First-principles data

Calculations on SnWS₄ in Imma (-0.5% uniaxial deformation along [010]) with DFT (PBEsol) yield a computed VBM–CBM gap of 0.0 eV.
Calculations on B2CS in R3m (-2.4% biaxial strain in the (11-20) plane) with GLLB-SC yield a computed VBM–CBM gap of 1.4 eV.
Calculations on ordered Sc₀.₅Al₀.₅N in P4/mmm with GW (G₀W₀@PBEsol) yield a computed VBM–CBM gap of 1.8 eV.
With hybrid DFT (HSE06), we obtain for TiGeO4 in Cmmm (on the lattice of SnGeO4) a computed VBM–CBM gap of 2.5 eV.
With HSE06@PBE, we obtain for MgZnSn2O6 in Cm a computed VBM–CBM gap of 3.3 eV.
Calculations on InTlK₂ in F4̄3m with AM05 yield a computed VBM–CBM gap of 0.0 eV.
As measured, P3N5 (amorphous) has an optical gap of 5.1 eV (film, approximate value). With HSE06@PBE, we obtain for γ-phosphorus(V) nitride a computed VBM–CBM gap of 4.1 eV.
Calculations on an atomically thin sheet of HfSTe (in-plane strain: +0.5%, biaxial) with DFT (r2SCAN) yield a computed VBM–CBM gap of 0.4 eV.
In the lab, MoSSe (P3m1) shows an optical gap of 1.68 eV (film, 1 layer, photoluminescence). With hybrid DFT (HSE06), we obtain for MoSSe in P6₃mc a computed VBM–CBM gap of 1.2 eV.
Calculations on Ba3Ti2SnO9 in Cm (on the lattice of Pb3Ti2SnO9) with mBJ yield a computed VBM–CBM gap of 3.4 eV.
Measurements on unstrained MgO (rocksalt, Fm-3m) find a band gap of 7.5 eV (direct). Calculations on MgO (magnesia) (+0.75% uniaxial deformation along [110]) with DFT (PBE) yield a computed VBM–CBM gap of 4.4 eV.
Calculations on In4SeS3 in Pm with LDA (VWN) yield a computed VBM–CBM gap of 0.6 eV.
Calculations on GaK₃O₃ in C2/m with HSE06@PBE yield a computed VBM–CBM gap of 4.4 eV.
With DFT (LDA), we obtain for Mo2SSeTe2 in P3m1 (+2% biaxial strain in the (0001) plane, other dimensions held) (remark: doubtful: the gap is so narrow that the bands may be crossed or inverted) a computed VBM–CBM gap of 0.1 eV.
With DFT (PBEsol), we obtain for ScRhLi₂O₄ in P3̄m1 (at the lattice parameters of Li₂RhAlO₄) a computed VBM–CBM gap of 1.2 eV.
Measurements on MnPt (P4/mmm) find a band gap of 0 eV (metallic, no gap). Calculations on MnPt in Pm-3m with DFT (PBEsol) (remark: not the ground state) yield a computed VBM–CBM gap of 0.0 eV.
Experimentally, ZnSe (F-43m) has a band gap of 2.58 eV (298 K, direct). With hybrid DFT (HSE06), we obtain for ZnSe (zinc(II) selenide) a computed VBM–CBM gap of 2.5 eV.
With DFT (PBEsol), we obtain for AlScYN₃ in I4mm a computed VBM–CBM gap of 0.3 eV.
With DFT (LDA), we obtain for pyrite-type PtP2 in Pa-3 a computed VBM–CBM gap of 1.2 eV.
In the lab, Al0.5Ga1.5O3 (alloy, monoclinic beta, C2/m) shows a band gap of 5.15 eV (film, XPS energy loss onset). Calculations on Ga3AlO6 in Cm (+1.5% biaxial strain in the (001) plane) with HSE06@PBE yield a computed VBM–CBM gap of 4.3 eV.
With DFT (r2SCAN), we obtain for AuPb₂SbS₄ in Pmmm (external pressure of 1.5 GPa) a computed VBM–CBM gap of 0.0 eV.
With rev-vdW-DF2, we obtain for Sc₂YN₃ in I4/mmm ((001) plane strained biaxially by +1.6%) a computed VBM–CBM gap of 0.0 eV.
Experiment gives CuBr (F-43m) a band gap of 3.08 eV. With GW (G₀W₀@PBE), we obtain for γ-CuBr in F-43m a computed VBM–CBM gap of 1.0 eV.
Calculations on ZnBeSeTe in P3m1 ((0001) plane strained biaxially by -3%) with DFT (PBEsol) yield a computed VBM–CBM gap of 0.9 eV.